Simulation summary

V$_2$NbTaO$_6$ (space group R3, #146), ferromagnetic
functional: r2SCAN
mean atomic volume: 11.1 Å³ per atom

Sn$_3$Cu$_2$Ag$_2$Pd$_5$ (space group Imm2, #44), under uniaxial strain of +2.4% in the [001] direction
functional: PET-OMat-S (machine-learned potential)
mean atomic volume: 16.9 Å³ per atom

Co$_4$IrRu (space group C2/m, #12)
functional: PBEsol
mean atomic volume: 12.7 Å³ per atom

TaFeB (space group Cmcm), at 8 GPa
functional: HSE06
mean atomic volume: 11.2 Å³ per atom

PbPtF6 (space group R-3m)
functional: PBEsol
mean atomic volume: 13.5 Å³ per atom

HfBi$_2$CaO$_6$ (space group R3, #146)
functional: PBEsol
mean atomic volume: 14.6 Å³ per atom

tetragonal WO3 (space group P4/ncc)
functional: SevenNet-l3i5 (machine-learned potential)
mean atomic volume: 14.4 Å³ per atom
experiment: volume 13.74 Å³/atom (diffraction)

WTi3O8 (space group Immm), -1.2% biaxial strain in the (001) plane
functional: MACE-MPA-0 (machine-learned potential)
mean atomic volume: 10.9 Å³ per atom

ZnIrCrTi (space group F$\bar{4}$3m, #216)
functional: PET-OMat-S (machine-learned potential)
mean atomic volume: 14.3 Å³ per atom

PdCu4In3 (space group P3m1)
functional: r2SCAN
mean atomic volume: 16.9 Å³ per atom

C$_{52}$H$_{46}$O$_4$ (space group P$\bar{1}$, #2), external pressure of 1 GPa
functional: rVV10
mean atomic volume: 8.6 Å³ per atom
experiment: C52H46O4 (P-1) at ambient pressure: volume 9.51 Å³/atom (100 K, diffraction)

In$_2$ScSiS$_2$ (space group C2/c, #15), external pressure of 4 GPa
functional: PBEsol
mean atomic volume: 19.9 Å³ per atom

InNaPH (space group P6$_3$mc, #186)
functional: PBEsol
mean atomic volume: 19.8 Å³ per atom

Rb2K2ZnBi2 intermetallic (space group R-3m)
functional: rVV10
mean atomic volume: 46.0 Å³ per atom

potassium trisulfide (space group Cmc2$_1$, #36)
functional: PBEsol
mean atomic volume: 26.2 Å³ per atom
experiment: volume 27.08 Å³/atom (diffraction)

Rb2MgCdF6 (space group Fm-3m), +1% biaxial strain in the (001) plane
functional: SevenNet-l3i5+D3(BJ) (machine-learned potential)
mean atomic volume: 15.8 Å³ per atom